Task: estimate the r²SCAN result for Au5Gd3O12 (P-1, #2).
Answer: average volume per atom 13 Å³ per atom

Q: What does r2SCAN+rVV10 give for CuAsTeSe (Pnma, #62)?
A: The average volume per atom is 24 Å³ per atom.

Task: estimate the r²SCAN result for RhH3 (P4/nmm, #129).
Answer: average volume per atom 7 Å³ per atom

Q: What does r²SCAN give for CoFe3Si4 (P3, #143)?
A: The average volume per atom is 11 Å³ per atom.

Task: estimate the r²SCAN result for Sn2Bi4Pb5Te11Se2 (P-1, #2).
Answer: average volume per atom 36 Å³ per atom

Task: estimate the r²SCAN result for Ta3CaON5 (P1, #1).
Answer: average volume per atom 12 Å³ per atom

Q: What does r²SCAN give for ScZr2 (P63/mmc)?
A: The average volume per atom is 24 Å³ per atom.

Task: estimate the r²SCAN result for ordered Hf0.75Ti0.25N (Pm-3m, #221).
Answer: average volume per atom 11 Å³ per atom

Q: What does r²SCAN give for ZnCuLi4Si2 (P-4m2, #115)?
A: The average volume per atom is 13 Å³ per atom.

Measurements on Sc2O3 (Ia-3) find a volume of 11.80 Å³/atom (diffraction).
Task: estimate the r²SCAN result for cubic scandium oxide.
Answer: average volume per atom 12 Å³ per atom

Q: What does r²SCAN give for Sn3Pb2Ag3P6 (I-43m, #217)?
A: The average volume per atom is 24 Å³ per atom.

Q: What does r2SCAN+rVV10 give for Hf2LiS4 (Fd-3m, #227)?
A: The average volume per atom is 20 Å³ per atom.

Q: What does r²SCAN give for Lu2Y (P6/mmm)?
A: The average volume per atom is 31 Å³ per atom.

Q: What does r2SCANh give for MgSb2 (I4_122, #98)?
A: The average volume per atom is 31 Å³ per atom.

Q: What does r²SCAN give for Mn4CoNi3 (Im-3m)?
A: The average volume per atom is 12 Å³ per atom.

Q: What does r2SCAN+U+rVV10 give for NiMgGeO4 (Imma, #74)?
A: The average volume per atom is 10 Å³ per atom.

Task: estimate the r2SCAN+rVV10 result for CsI2Cl5 (P2_1, #4).
Answer: average volume per atom 34 Å³ per atom

Q: What does r²SCAN give for InSr2Li3O4 (R3m, #160)?
A: The average volume per atom is 15 Å³ per atom.

Task: estimate the r²SCAN result for BeTi3B5 (R32, #155).
Answer: average volume per atom 9 Å³ per atom

Task: estimate the r2SCAN+rVV10 result for Bi2Ba4N (I4/mmm, #139).
Answer: average volume per atom 37 Å³ per atom

Task: estimate the r²SCAN result for Cs4RbSiBiAs2 (P21/m).
Answer: average volume per atom 43 Å³ per atom

Task: estimate the r2SCAN+rVV10 result for Bi7Te (Pnnm, #58) (spin polarisation off).
Answer: average volume per atom 35 Å³ per atom

Q: What does r2SCAN+U give for CoMg3O4 (R-3m, #166)?
A: The average volume per atom is 9 Å³ per atom.

Task: estimate the r2SCAN+rVV10 result for MgSe (Cmcm).
Answer: average volume per atom 22 Å³ per atom

Task: estimate the r²SCAN result for TaTi2HfN4 (P-3m1, #164).
Answer: average volume per atom 10 Å³ per atom

Q: What does r2SCAN+U give for RhCo3Mg6Cu13Sb3O26 (C2, #5)?
A: The average volume per atom is 11 Å³ per atom.

Q: What does r²SCAN give for RbAg2Au3 (Cmmm)?
A: The average volume per atom is 22 Å³ per atom.

In the lab, W2Bi2O9 (Pbcn) shows a volume of 13.41 Å³/atom (298 K, diffraction).
Task: estimate the r²SCAN result for Aurivillius-phase W2Bi2O9 (Pbcn, #60).
Answer: average volume per atom 14 Å³ per atom

Q: What does r²SCAN give for V3Hg2Ba2TlO12 (I4_1/acd, #142)?
A: The average volume per atom is 16 Å³ per atom.

Task: estimate the HSE06 result for YWN3 (C2/c).
Answer: average volume per atom 15 Å³ per atom

Q: What does r²SCAN give for Ta6HfLi5O12F3 (P-6c2, #188)?
A: The average volume per atom is 11 Å³ per atom.

Experimentally, V2O5 (Pmmn) has a volume of 12.80 Å³/atom (292 K, diffraction).
Q: What does r2SCAN+U give for vanadium pentoxide (P4_2/mbc, #135)?
A: The average volume per atom is 15 Å³ per atom.